Computed values

Task: estimate the HSE12s result for Cu4 Pt3 (R3m) (biaxially strained by +1% in the (0001) plane).
Answer: mean density of states in a window of roughly ±0.2 eV centred on E_F 0.323 states/eV per atom

Task: estimate the PBEsol result for O3 V1 Y1 (Pm-3m).
Answer: E_f -2.82 eV per atom

Task: estimate the PBEsol result for Al1 O3 Si1 (P-31m) (uniaxial [1-100] strain of -1%).
Answer: mean atomic volume 10.8 Å3/atom

Q: What does PET-OMat-S (machine-learned potential) give for Co1 Ge3 Pd2 Ti3 (Amm2)?
A: The mean atomic volume is 15.2 Å3/atom.

Q: What does r2SCAN give for C10H4Cl2N2S (P-1) (remark: doubtful)?
A: The m_e* is 3.09 m0.

Task: estimate the PBEsol+DMFT result for Ca1 O6 Pb2 Ru1 (R-3).
Answer: largest long-lived d-shell local moment in the paramagnetic state 1.250 μ_B and largest instantaneous d-electron local moment 2.033 μ_B

Task: estimate the r2SCAN result for As1 Ir1 La1 (I41md) (uniaxial [100] strain of -4.5%).
Answer: elastic strain energy 12.07 meV/atom and axial stress under uniaxial loading (tensile positive) -4.013 GPa

Task: estimate the OFR2 result for C3 Ge4 Si5 (Cm) (at 4 GPa) (remark: doubtful: this method may have relaxed the cell to another structure than the given one).
Answer: mean atomic volume 16.9 Å3/atom

Q: What does mBJ give for Ba3As2S8 (P-3m1) (+1.5% biaxial strain in the (0001) plane, other dimensions held)?
A: The onset of the high-absorption region (α ≥ 10/μm) is 3.703 eV, the reflectance R at λ = 589 nm is 15.48 %, the refractive index at a wavelength of 589 nm is 2.297, the extinction coefficient κ (λ = 589 nm) is 0.000, the refractive index at a wavelength of 193 nm is 2.526 and the extinction coefficient κ (λ = 193 nm) is 1.634.

Q: What does r2SCAN give for Cs1 Mn1 O4 Rb2 (I-4)?
A: The E_f is -1.79 eV per atom.

Q: What does r2SCAN give for Co1 Li1 O2 (P63/mmc)?
A: The E_f is -1.75 eV per atom.
Measurements on Co1 Li1 O2 (R-3m) find a formation enthalpy of -678.1 kJ/mol (powder, 298 K, high-temperature oxide melt drop solution calorimetry).

Task: estimate the r2SCAN result for As2 Sc3 Te1 (P-3m1).
Answer: B_0 82 GPa